Calculated properties

| Compound | Space group | Case | measured | Method | Remark | Result |
|---|---|---|---|---|---|---|
| hexagonal Ni₄CdGe | P6̄m2, #187 | - | - | GGA-PBE | - | density of states within about 0.2 eV of the Fermi level 0.658 states/eV per atom |
| tetragonal GeSb₂S₄ | I4̄m2, #119 | - | - | PET-OMat-S (machine-learned potential) | doubtful: it includes the strain energy of another functional's geometry | energy relative to the R3m structure 46.75 meV/atom |
| orthorhombic Zr₂TiSiO₈ | Cmmm, #65 | uniaxial strain ε = -3% along [100] | - | GGA-PBEsol | - | hole mass (harmonic mean over directions) 1.892 m_e |
| ZnSnS₂ | - | 2D sheet | - | HSE | - | calculated band gap 2.39 eV |
| orthorhombic GeO | Cmce, #64 | - | GeO (phase not stated): formation enthalpy = -248.9 kJ/mol (anhydrous black form) | rev-vdW-DF2 | - | energy of formation -1.16 eV/atom |
| Ta7NbC2N2 | Pm | -3.6% biaxial strain in the (010) plane | - | DFT-LDA | - | calculated band gap 0.00 eV |
| tetragonal Sr₂HfZrO₆ | P4/mmm, #123 | - | - | AM05 | - | calculated smallest direct gap 3.705 eV |
| cubic ordered Sn₀.₇₅Si₀.₂₅C | P4̄3m, #215 | -0.8% equibiaxial strain in (001) | - | DFT-LDA | - | lowest optical phonon at the zone centre (negative if imaginary) 141.9 cm⁻¹; mean electronic relative permittivity 8.933; long-wavelength refractive index (mean over directions) 2.989 |
| hexagonal BN | P6₃/mmc, #194 | +1% equibiaxial strain in (0001) | unstrained BN (P63/mmc): volume = 9.04 Å³/atom (diffraction) | rVV10 | - | volume 9.4 Å³/atom |
| orthorhombic ordered W₀.₇₅Mo₀.₂₅Se₂ | Pmm2, #25 | uniaxial strain ε = +3.6% along [010] | - | PBE+D3(BJ) | doubtful | mean electron mass 0.75 m_e |
| tetragonal LuGaN₂ | P4/mmm, #123 | - | - | PET-MAD-S 1.6 (machine-learned potential) | - | energy of formation -1.04 eV/atom |
| rhombohedral ordered AlP₀.₅As₀.₅ | R3m, #160 | +1.2% equibiaxial strain in (0001) | - | GGA-PBE | - | lattice constant a 4.019 Å; lattice constant c 19.35 Å; density 2.942 g/cm³; mean distance to the nearest neighbour 2.420 Å; shortest distance from As to its first shell of neighbours 2.470 Å; longest distance from As to its first shell of neighbours 2.480 Å |
| trigonal ordered InP₀.₅Sb₀.₅ | P3m1, #156 | P3m1 ordered phase, 12% dissimilar pairs | - | r²SCAN | - | volume 30.3 Å³/atom |
| SiGe | P-6m2 | - | - | RPBE | - | shear modulus (Hill average) 52.37 GPa; Young's modulus (Hill average) 125.8 GPa; elastic constant C11 145.6 GPa; elastic constant C12 39.25 GPa; elastic constant C13 24.54 GPa |
| cristobalite-type BPO4 | I-4 | +1.6% biaxial strain in the (001) plane | - | GW (G₀W₀@PBE) | - | calculated band gap 10.37 eV |
| CoCu2Ni | Cmmm | - | - | GGA-PBE | - | energy of formation 0.13 eV/atom |
| tetragonal Ru₂IrNi₂Al₅ | P4mm, #99 | +1.5% equibiaxial strain in (001) | - | GGA-PBEsol | - | lattice constant a 3.013 Å; lattice constant c 14.23 Å; density 8.315 g/cm³; mean distance to the nearest neighbour 2.536 Å; shortest distance from Al to its first shell of neighbours 2.495 Å; longest distance from Al to its first shell of neighbours 3.013 Å |
| MoGa | P213 | - | - | WC | - | density of states within about 0.2 eV of the Fermi level 0.722 states/eV per atom |
| orthorhombic Mn₂ZnS₃ | Immm, #71 | uniaxial ε_[001] = +4.5%, ε⊥ = 0 | - | GGA-PBEsol | not the ground state | density of states within about 0.2 eV of the Fermi level 0.529 states/eV per atom; spin polarisation near the Fermi level -13.37 %; largest spin moment on one atom 3.918 μB; energy relative to the unstrained cell 11.04 meV/atom; uniaxial stress, positive in tension 4.929 GPa |
| tetragonal KLaHfO₄ | P4/nmm, #129 | - | - | revPBE | - | volume 16.5 Å³/atom |
| HfS₂ | - | 2D sheet | - | r2SCAN+rVV10 | without LO-TO splitting | top optical phonon 331 cm-1 |
| hexagonal ZnLa₂P₂Te | P6̄m2, #187 | - | - | optB88-vdW | - | mean electron mass 0.58 m_e |
| Ge4SSe2Te | Pm | +4.5% uniaxial strain along [001] | - | HSE | - | calculated band gap 0.89 eV |
| CoS2 | Pa-3 | - | volume = 14.16 Å³/atom (295 K, diffraction) | GGA-PBEsol | - | volume 13.1 Å³/atom |
| rhombohedral In₂NAs | R3m, #160 | - | - | r²SCAN | - | density of states within about 0.2 eV of the Fermi level 0.159 states/eV per atom |
| tetragonal PbSrSn₂O₆ | I4̄2m, #121 | - | - | GGA-PBE | without LO-TO splitting | top optical phonon 698 cm-1 |
| rhombohedral Na₂Mn₃VO₈ | R3̄m, #166 | - | - | RPBE+U | - | net moment 0.86 μB/atom |
| orthorhombic ordered NiGe₀.₅Si₀.₅ | Pmn2₁, #31 | - | - | PET-OMat-S (machine-learned potential) | - | lowest optical phonon at the zone centre (negative if imaginary) 122.3 cm⁻¹ |
| trigonal ordered Hg₀.₂₅Zn₀.₇₅S | P3m1, #156 | - | - | GGA-PBEsol | - | energy of formation -0.63 eV/atom |
| cubic ordered AlAs₀.₂₅P₀.₇₅ | P4̄3m, #215 | - | - | GGA-PBE | - | energy of formation -0.59 eV/atom |
| tetragonal Mn₆SnGeC₂ | P4/mmm, #123 | -4.5% (001) biaxial strain, out-of-plane dimension fixed | - | GGA-PBE | - | density of states within about 0.2 eV of the Fermi level 0.627 states/eV per atom; spin polarisation near the Fermi level -36.11 %; largest spin moment on one atom 1.012 μB |
| fluorite CdF₂ | Fm3̄m, #225 | - | static permittivity = 8.33 (300 K, 100 kHz to 10 MHz) | PBE+D3(BJ) | - | static permittivity 8.8 |